Calculated properties

## ZnTe (space group F-43m), (110) surface, 10.9 Å film
PBE+D3(BJ) results
CBM depth below vacuum: 3.59 eV
experiment: ZnTe (F-43m): electron affinity = 3.53 eV

## TaNb2C3 (space group I4/mmm), (001) surface, 13.4 Å film
PBEsol+SOC results
density of states N(E) averaged over approximately E_F ± 0.2 eV: 0.324 states/eV per atom

## MnS (space group R-3m)
PBEsol+U results
maximum local spin moment: 4.449 Bohr magnetons
experiment: MnS (α, Fm-3m): ordered moment = 5 μB (for Mn, 4.2 K)

## Fe7MnN2 (space group #123), neutral missing N atom, 40-atom supercell, referenced to the pure elements
MACE-MPA-0 (machine-learned potential) results
energy of formation: 1.04 eV

## ordered CuGa0.5Al0.5O2 (space group #58)
r2SCAN results
remark: doubtful: it includes the strain energy of another functional's geometry
E_f: -1.92 eV/atom

## MoAsF (space group R3m)
LDA results
atomic volume: 15.6 Å³/atom

## rutile nickelous fluoride
BLYP results
remark: not the ground state
computed largest gap near E_F: 0.705 eV
computed energy separation between the highest filled and lowest empty states: 0.705 eV
experiment: band gap = 9.0 eV

## ordered Ni2Ge0.25Si0.75 (space group #6), substitutional Ti on the Ni site (site 5 of 8), substitution level 1/16
PBEsol results
substitution energy E_sub: 0.48 eV

## Fe3GaO6 (space group #146)
r²SCAN+rVV10 results
net magnetic moment μ: 1.22 Bohr magnetons per atom

## AuSbS2 (space group P4mm), sheet, 2 layers
LDA results
density of states N(E) averaged over approximately E_F ± 0.2 eV: 0.280 states/eV per atom

## GeHfO4 (space group P21/m)
PBEsol results
atomic volume: 17.7 Å³/atom
experiment: GeHfO4 (I41/a): volume = 10.34 Å³/atom (diffraction)

## Li2CS3 (space group #15)
PBE results
directionally averaged hole effective mass (harmonic mean): 1.909 m_0

## zinc-blende gallium mononitride, (110) surface, 8.0 Å thick film
PBEsol results
computed band gap: 1.53 eV
experiment: bulk GaN (zincblende, F-43m): band gap = 3.3 eV (0 K)

## TiSeTe, substitutional I on the Te site in a sheet, substitution level 1/12
PBE results
remark: doubtful
electron work function: 4.74 eV

## WNbO4 (space group #113), (100) surface, 9.9 Å thick film
PBE results
computed band gap: 0.00 eV

## Al2NP (space group #156), (11-20) surface, 8.7 Å thick film
PET-OMat-S (machine-learned potential) results
specific surface energy: 0.32 J/m²